First-principles data

Task: estimate the r²SCAN result for a (001)-oriented Ca3Ag8PtV16O48 surface [P4, no. 75] (remark: perhaps lowered by a distortion).
Answer: surface energy γ 0.77 J/m2

Task: estimate the r²SCAN result for a (201)-oriented CdSb2O6 surface [P42/mnm, no. 136].
Answer: surface energy γ 1.16 J/m2

Task: estimate the r²SCAN result for Zr3AsN3 [P-31m, no. 162].
Answer: shear elastic modulus 56 GPa and Young's modulus 148 GPa

Task: estimate the r²SCAN result for Cs4Rb8Cu12V7SbO32 [R3m, no. 160].
Answer: density ρ 4.22 g/cm^3, energy above the convex hull of competing phases 53 meV atom⁻¹ and cohesive energy of the solid 4.67 eV per atom

Q: What does r²SCAN give for RhTaO4 [Pna21, no. 33]?
A: The calculated E_gap is 1.44 eV.

Q: What does r²SCAN give for Na2La4Ge2Te3 [P-3m1, no. 164]?
A: The calculated E_gap is 0.27 eV.

Task: estimate the HSE06 result for IrVO4 [I41md, no. 109].
Answer: E_form -1.67 eV per atom

Task: estimate the r²SCAN result for CsTaWO6 [Imma].
Answer: atomic volume 15.6 Å^3/atom

Q: What does r²SCAN give for Cu2MgTiO4 [P2/c, no. 13]?
A: The calculated E_gap is 1.46 eV.

Q: What does r²SCAN give for Mg26O25 [P4/mmm, no. 123]?
A: The shear elastic modulus is 127 GPa and the Young's modulus is 299 GPa.

Task: estimate the r²SCAN result for SrGa2B2O7 [Cmcm, no. 63].
Answer: calculated E_gap 4.85 eV

Q: What does r²SCANh give for Ca23HfSn4O32 [Amm2, no. 38]?
A: The calculated band gap with SOC is 2.35 eV, the density ρ is 4.02 g/cm^3 and the energy above the convex hull of competing phases is 76 meV atom⁻¹.

Task: estimate the r²SCAN result for Ba2SrMgTa2O9 [P63/mmc, no. 194].
Answer: E_form -3.26 eV per atom

Task: estimate the r²SCAN result for HfO2 [P-3m1].
Answer: net magnetic moment μ 0.00 Bohr magnetons per atom

Task: estimate the r²SCAN result for TiSi8N12 [Pm, no. 6].
Answer: E_form -1.28 eV per atom

Task: estimate the r²SCAN result for Pt2TlIn [Pmmn, no. 59].
Answer: atomic volume 21.1 Å^3/atom

Q: What does r²SCAN give for Li8Ba3Ca3Si4N12 [C2/m, no. 12]?
A: The ε∞ (r2SCAN) is 5.29.

Q: What does r²SCAN give for 2H-copper indium oxide?
A: The net magnetic moment μ is 0.00 Bohr magnetons per atom.

Q: What does r²SCAN give for the (10-10) surface of Cu5Zr12N18 [P-62m]?
A: The work function is 3.96 eV.

Q: What does r²SCAN give for a (212)-oriented TaRh2Pt surface [P4/mmm, no. 123]?
A: The work function is 4.69 eV.

Task: estimate the r²SCANh result for barium metaniobate [Pbam, no. 55].
Answer: atomic volume 13.8 Å^3/atom
In experiments on BaNb2O6 (P21/c), the volume is 13.86 Å³/atom (diffraction).

Q: What does an estimate of Ce³⁺'s light (r²SCAN+U ΔSCF and a learned potential's force constants, scaled to measurement) give for NaBa4Lu3H6O6 [R-3, no. 148]?
A: The estimated photon energy of 5d → 4f emission from trivalent cerium is 1.82 eV.

Q: What does the RPA on formation and cohesion (on r²SCAN's orbitals) give for MgHfAs2 [I41/amd, no. 141] (remark: from grey As)?
A: The E_f (RPA) is -0.82 eV per atom.

Task: estimate the r²SCAN result for ordered Ge0.6875Si0.3125O2 [Cmmm, no. 65].
Answer: E_form -2.13 eV per atom

Task: estimate the r²SCAN+rVV10 result for MgSn3Si2Te8 [R-3m, no. 166].
Answer: E_form -0.17 eV per atom

Task: estimate the r²SCAN+rVV10 result for K2NiF4-type barium orthoplumbate.
Answer: E_form -2.28 eV per atom

Task: estimate the r²SCAN result for Mn2AlC [P63/mmc, no. 194].
Answer: atomic volume 11.3 Å^3/atom

Q: What does r²SCAN give for Lu2MgS4 [Fd-3m, no. 227] (anion: S)?
A: The hydrolysis reaction energy ΔE for H2S generation is -0.62 eV per H₂O.

Q: What does r²SCAN give for a (100)-oriented MoNi3 surface [Pmmn, no. 59] (no spin)?
A: The work function is 5.07 eV.

Task: estimate the r²SCAN+rVV10 result for Rb2LuScO4 [Pmma, no. 51].
Answer: E_form -3.00 eV per atom

Task: estimate the r²SCAN+rVV10 result for a neutral Ag vacancy in Ag4PbMg13In2Te20 [P1] (Ag-rich).
Answer: ΔEf 0.13 eV

Task: estimate the r²SCAN+rVV10 result for Na2Li6Ir6As7 [P-6].
Answer: bulk modulus B0 101 GPa